Calculated properties

Formula  Space group  System  Theory  Remark  Result  experiment
PbSnTeSe  P4/mmm  -  DFT-PBEsol  -  length of lattice vector a 4.407 Å; unit-cell parameter c 6.205 Å; ρ 7.338 g/cm3; mean nearest-neighbor separation 3.102 Å; average distance from Te to its 6 nearest neighbors 3.111 Å; average distance from Se to its 6 nearest neighbors 3.111 Å  -
In$_{2}$PBr  Pmn2$_{1}$  -  DFT (LDA)  -  G$_{H}$ 12.20 GPa; VRH Young's modulus 30.65 GPa; Poisson's ratio ν$_{H}$ in the Hill approximation 0.256  -
3R-MoSe$_{2}$  -  ultrathin sheet, 2-layer slab  HSE06@PBE  -  computed minimum direct band gap 2.088 eV  bulk MoSe2 (P63/mmc): smallest direct gap = 1.55 eV (single crystal, 300 K, A exciton transition energy, exciton binding not added, piezoreflectance)
ordered Zr$_{0.25}$Ti$_{0.75}$O$_{2}$  Cm  Zr$_{\mathrm{Ti}}^{0}$ (site 2 of 3), 36-atom simulation cell, with respect to the elemental phases  SevenNet-0 (machine-learned potential)  -  ΔE$_{f}$ -0.73 eV  -
Sc2AlN3  C2/m  neutral N vacancy (site 2 of 4), 24-atom cell  DFT-PBEsol  -  mean outward relaxation of the nearest neighbours around the defect 0.062 Å; largest displacement of a host atom 0.096 Å  -
beta-SbO$_{2}$  -  -  DFT (LDA)  -  V/N 12.5 Å³ per atom  volume = 12.66 Å³/atom (diffraction)
Ni$_{5}$Te$_{8}$  P$\bar{3}$m1  Co$_{\mathrm{Ni}}$ (site 3 of 3), on 1 of 10 sublattice sites  DFT-PBE  -  density of states N(E) averaged over approximately E$_{F}$ ± 0.4 eV 0.597 states/eV per atom  -
beta-TiCl$_{3}$  -  Cl$_{\mathrm{i}}^{0}$, 24-atom supercell, Ti-rich conditions  r2SCAN+rVV10  doubtful: it includes the strain energy of another functional's geometry  ΔE$_{f}$ 2.93 eV  -
beta-Y$_{2}$Si$_{2}$O$_{7}$  -  (1 1 0)-oriented surface, 5.4 Å slab  r2SCAN+rVV10  -  computed energy band gap 4.27 eV  -
InSb  -  film, in (110) orientation,, ca. 9 Å thick, outermost antimony exchanged for arsenic  DFT-PBE  -  ionization potential 4.72 eV  -
ZrTe2  P-3m1  sheet, 2 layers  DFT (LDA)  -  cleaving energy 0.37 J m⁻²  -
CrFeCoZn  F$\bar{4}$3m  (1 1 0)-oriented surface, 4.1 Å slab  DFT-PBEsol  -  surface energy γ 2.00 J m⁻²  -